{"compound": "ZnSnSeTe", "space_group": "R3m, No. 160", "method": "DFT-LDA", "elastic constant C44 [GPa]": -14.55}
{"compound": "WSeTe", "space_group": "P-6m2", "method": "optB88-vdW", "computed band gap [eV]": 0.45}
{"compound": "PdPt2Ni2", "space_group": "Imm2", "system": "on the lattice of CoPt2Ni2", "method": "r²SCAN+rVV10", "density of states within about 0.2 eV of the Fermi level [states/eV per atom]": 1.004, "spin polarisation near the Fermi level [%]": -59.30, "largest spin moment on one atom [μB]": 0.921}
{"compound": "MgCuS2", "space_group": "C2/m, No. 12", "method": "DFT (PBEsol)", "density of states within about 0.2 eV of the Fermi level [states/eV per atom]": 0.416, "mean Fermi velocity [10⁵ m/s]": 4.574}
{"compound": "MoWN", "space_group": "P2/m, No. 10", "system": "+1.5% [010]/[100] shear strain", "method": "r2SCAN meta-GGA", "mean distance to the nearest neighbour [Å]": 2.147, "shortest distance from W to its first shell of neighbours [Å]": 2.139, "longest distance from W to its first shell of neighbours [Å]": 2.154}
{"compound": "Pb2SSe", "space_group": "P4/mmm, No. 123", "method": "PET-OMat-S (machine-learned potential)", "volume [Å³/atom]": 28.6}
{"compound": "Ge3C", "space_group": "P2/m", "system": "-1.2% biaxial strain in the (001) plane", "method": "DFT (PBE)", "volume [Å³/atom]": 18.0}
{"compound": "CdAs2SnS6", "system": "sheet, on the lattice of CdP2SnS6", "method": "DFT (PBE)", "electron affinity [eV]": 4.54}
{"compound": "MoS2", "system": "free-standing 2D crystal, in-plane uniaxial ε = +0.8%, ⊥ shortest lattice translation", "method": "GFN1-xTB (tight binding)", "energy relative to the unstrained cell [meV/atom]": 0.483, "uniaxial stress, positive in tension [N/m]": 0.614}
{"compound": "MnCrCaO4", "space_group": "Pmn21, No. 31", "method": "PBE+U", "magnetic moment [μB/atom]": 0.00}
{"compound": "SnPb2SeTe2", "space_group": "P-3m1", "system": "+1.2% uniaxial strain along [11-20]", "method": "r2SCAN meta-GGA", "mean transverse strain [%]": -0.359}
{"compound": "BN", "space_group": "P-6m2, No. 187", "system": "ε_biax = -0.8% in the (0001) plane", "method": "HSE06@PBE", "computed band gap [eV]": 5.72, "observed": "unstrained BN (P-6m2): optical gap 6.04 eV (deep-UV cryogenic micro-photoluminescence of the exciton)"}